crystal & symmetry & system & functional & remark & result & expt. \\
\hline
Hf$_{5}$ZrO$_{6}$ & P$\bar{6}$ & - & DFT (PBEsol) & without LO-TO splitting & highest zone-center phonon frequency 550 cm⁻¹ & - \\
sphalerite zinc telluride & - & - & SG4 & - & calculated smallest direct gap 1.301 eV & band gap 2.25 eV (cubic, 300 K) \\
Ba3Se2Te & P-3m1 & - & PBEsol on HSE06 bands + spin-orbit coupling & - & electron mobility at 300 K (mean over directions) 42.23 cm²/(V s); electron mobility at 300 K (in the basal plane) 42.40 cm²/(V s); electron mobility at 300 K (along c) 41.89 cm²/(V s) & - \\
Mg$_{2}$AsN$_{3}$ & Cmc2$_{1}$ & - & rMGGAC & - & mean electron effective mass 0.29 electron masses & - \\
In$_{2}$NAs & P3m1 & +3% (10$\bar{1}$0) biaxial strain & DFT (PBEsol) & - & electron-phonon coupling constant λ 0.356; electrons' mean free path at 300 K 8.285 nm & - \\
ordered CdS$_{0.75}$Te$_{0.25}$ & Cm & -1% [100] uniaxial strain & HSEsol+SOC & - & calculated band gap 1.16 eV & - \\
Nb$_{5}$Ni & Cmmm & +2% (001) biaxial strain & r2SCAN meta-GGA & - & longest distance from Ni to its first shell of neighbours 3.238 Å; strain normal to the (001) plane -1.970 % & - \\
Na$_{4}$SiCN$_{4}$ & C2/m & - & r2SCAN meta-GGA & - & static dielectric constant 8.1 & - \\
MgGe2O5 & Cmcm & - & HSE06 hybrid DFT & - & calculated band gap 4.43 eV & - \\
AlNbMo$_{4}$ & P$\bar{3}$m1 & - & HSEsol & - & density of states within about 0.2 eV of the Fermi level 0.581 states/eV per atom; shear modulus (Hill average) 83.91 GPa; Young's modulus (Hill average) 225.3 GPa; elastic constant C11 374.1 GPa; elastic constant C12 203.9 GPa; elastic constant C13 148.4 GPa & - \\
Mg$_{3}$Hf$_{2}$TiIr$_{3}$Al$_{3}$ & Imm2 & -0.75% (001) biaxial strain & r2SCAN meta-GGA & - & lowest optical phonon at the zone centre (negative if imaginary) 87.37 cm⁻¹; mean electronic relative permittivity 17.25; long-wavelength refractive index (mean over directions) 4.153 & - \\
Hf$_{3}$SeS$_{2}$ & Cmcm & - & r2SCAN meta-GGA & - & formation energy -1.43 eV per atom & - \\
TiMoRu$_{6}$ & P4/mmm & - & PET-OMAD-S (machine-learned potential) & without LO-TO splitting & highest zone-center phonon frequency 232 cm⁻¹ & - \\
SiS$_{2}$ (silicon disulfide) & Pna2$_{1}$ & +1.5% (001) biaxial strain & r2SCAN meta-GGA & - & volume 22.8 Å³ per atom & unstrained SiS2 (I-42d): volume 21.34 Å³/atom (diffraction) \\
SrPt2Zn3 & P6/mmm & - & HSE06 hybrid DFT & without LO-TO splitting & highest zone-center phonon frequency 220 cm⁻¹ & - \\
CdHg$_{3}$Zn$_{2}$S$_{6}$ & P3m1 & - & DFT (PBEsol) & without LO-TO splitting & highest zone-center phonon frequency 328 cm⁻¹ & - \\